First-principles data

Crystal; Space group; Case; Functional; Volume per atom [Å³ per atom]; measured
TaNb3Ni2; Amm2; ε_biax = -0.8% in the (100) plane; PBEsol; 15.0; -
W2IrRu; Cmmm; -; PBEsol; 14.6; -
SbTaO4; Pnc2; -; r²SCAN; 13.5; SbTaO4 (Pnna): volume 13.37 Å³/atom (diffraction)
ringwoodite (magnesium orthosilicate); -; ε_biax = +1% in the (110) plane; r²SCAN; 9.5; unstrained Mg2SiO4 (Fd-3m): volume 9.36 Å³/atom (diffraction)
Hf2CrIn; P4/mmm; +1.6% uniaxial strain along [100]; HSE06; 19.2; -
YScAl2O6; R-3; -; mBEEF; 11.8; -
Na2SeS; P63mc; -; OFR2; 22.7; -
MgZn3O4; P-4m2; -; r²SCAN; 11.8; -
ZrTiAg2In2; P-4m2; -; PBEsol; 21.2; -
RbNbO3 (rubidium niobate); P4mm; -; PBEsol; 16.0; RbNbO3 (P-1): volume 17.24 Å³/atom (diffraction)
Rb2TeBrCl5; Cm; -; SevenNet-l3i5 (machine-learned potential); 34.1; -
TiVN; P3m1; -; r²SCAN; 11.3; -
InGa5P3Sb3; P3m1; -3% biaxial strain in the (11-20) plane; PET-MAD-S 1.6 (machine-learned potential); 24.4; -
In3GaAsPSb2; Cm; -; HISS+SOC; 28.7; -
Li2MgIn; Fm-3m; -; r²SCAN; 18.6; -
MgCuZnCdSe4; I-4; under 2 GPa pressure; r2SCAN+D4; 23.4; -
AuCu4In; F-43m; -; PBEsol; 13.8; -
LaSc2InN; P4/mmm; -; AM05; 20.7; -
cubic Laves phase NdPt2; -; -; r²SCAN; 19.5; volume 18.98 Å³/atom (diffraction)
YScIn2N4; I4/mmm; under 8 GPa pressure; PBEsol; 12.2; -
Mo2RuRh3Si2; I4mm; -; r²SCAN; 13.5; -
MnNi; Cmmm; -; PET-OMat-S (machine-learned potential); 11.4; MnNi (P4/mmm): volume 11.89 Å³/atom (diffraction)
HfCu4ZnAl2; P4/mmm; -; MACE-MPA-0 (machine-learned potential); 14.2; -
V2GaC; R-3m; -; PBEsol; 11.7; -